1. tetragonal Ru4 Si6 Y1 (space group I4̄2m): MS-B86bl computed bandgap 0.0 eV
2. monoclinic Cu1 F4 Na2 (space group P2₁/c), +1.2% isotropic strain within the (010) plane: vdW-DF cell volume per atom 14 A^3/atom [experimental value: unstrained Cu1 F4 Na2 (P21/c): volume 12.26 Å³/atom (diffraction)]
3. cubic Cr1 Ru1 (space group Pm3̄m): r2SCAN+SOC computed bandgap 0.0 eV
4. CrMn8 (space group I4/mmm): r2SCAN (remark: doubtful: a missing or small moment may come from starting with too little spin, or none) formation enthalpy 0.5 eV atom⁻¹
5. Pb3Hg2S4Se (space group I-4m2), on the lattice of Cd3Hg2S4Se: HSE06 computed bandgap 1.0 eV
6. rhombohedral B2 O6 Pb1 Sr1 (space group R3̄), biaxially strained by +3% in the (0001) plane, cell otherwise fixed: r2SCAN computed bandgap 2.1 eV
7. tetragonal Li4 S4 Sn1 (space group I4̄2m): PBEsol min. optical phonon freq. at Γ (imag. as negative) 88.08 cm⁻¹, one-third of the trace of the high-frequency dielectric tensor 4.301, directionally averaged long-wavelength refractive index 2.074, optical birefringence (extraordinary minus ordinary) 0.044
8. monoclinic Br1 Cl1 Ge1 (space group C2/m), 6 GPa: r2SCAN+rVV10 electron effective mass 0.41 m_e
9. orthorhombic As4 In5 P1 (space group Imm2): HSE03 computed E_g (direct) 0.410 eV
10. CaTiH4 (space group R-3m): MACE-MPA-0 (machine-learned potential) elastic stiffness constant C44 47.72 GPa, Hill-averaged Poisson ratio 0.228, polycrystalline longitudinal sound velocity 6.821 km/s, transverse elastic wave velocity in the polycrystal 4.049 km/s, Θ_D (elastic) 635.1 K
11. Pb7S3SeTe3 (space group R3m), -4.5% biaxial strain in the (10-10) plane: r2SCAN cell parameter along the c axis 72.19 angstrom, mass density 8.093 g/cm3, nearest-neighbor distance averaged over all atoms 2.940 angstrom, minimum first-shell distance around S 2.798 angstrom, longest center-to-vertex distance in the S coordination polyhedron 3.422 angstrom, strain perpendicular to the (101̄0) plane 6.270 %
12. Fe7Ni (space group Pmmm): r2SCAN electronic density of states near the Fermi level (within about 0.2 eV) 0.546 states/eV per atom, spin polarization around the Fermi energy -50.89 %, G_VRH 67.34 GPa, Young's modulus E in the Hill approximation 179.7 GPa, largest atomic spin magnetic moment 2.998 Bohr magnetons, Hill-averaged Poisson ratio 0.334